{"compound": "Mg2GaO5B", "space_group": "P2/m, No. 10", "method": "r²SCAN", "volume [Å³/atom]": 9.5}
{"compound": "tungsten trioxide", "space_group": "R3c, No. 161", "method": "r2SCAN+rVV10", "volume [Å³/atom]": 12.9, "measured": "WO3 (P21/c): volume 13.22 Å³/atom (diffraction)"}
{"compound": "PbLuCuSe3 (lead lutetium copper selenide)", "space_group": "Cmcm, No. 63", "method": "rev-vdW-DF2", "formation energy [eV/atom]": -0.99}
{"compound": "K4NbO4", "space_group": "I-4", "method": "r²SCAN", "volume [Å³/atom]": 26.5}
{"compound": "intermetallic WPt", "space_group": "Pmma, No. 51", "method": "r²SCAN", "formation energy [eV/atom]": -0.24}
{"compound": "ThRu4P12 (thorium ruthenium phosphide)", "space_group": "Im-3, No. 204", "method": "HSE06", "computed least direct gap [eV]": 0.80}
{"compound": "RbPbVO4 (rubidium lead vanadium oxide)", "space_group": "P2_1/m, No. 11", "method": "r²SCAN", "volume [Å³/atom]": 20.8}
{"compound": "ZrOs2Si2 (zirconium osmium silicide)", "space_group": "Pbcm, No. 57", "method": "r²SCAN", "magnetic moment [μB/atom]": 0.00}
{"compound": "K2Ni5P5 (potassium nickel phosphide)", "space_group": "I4/m, No. 87", "method": "r2SCAN+rVV10", "density [g/cm³]": 3.88, "energy above competing phases [meV/atom]": 81, "cohesive energy [eV/atom]": 4.16, "states at Fermi level [per eV per atom]": 0.49}
{"compound": "Nd2ScSi2", "space_group": "P4/mbm", "method": "PBE", "volume [Å³/atom]": 24.1}
{"compound": "La2O2NF", "space_group": "C2/m", "method": "r²SCAN", "magnetic moment [μB/atom]": 0.00}
{"compound": "K4CrAgAs3", "space_group": "P21/m", "method": "r²SCAN", "density [g/cm³]": 3.22, "energy above competing phases [meV/atom]": 39, "cohesive energy [eV/atom]": 2.51}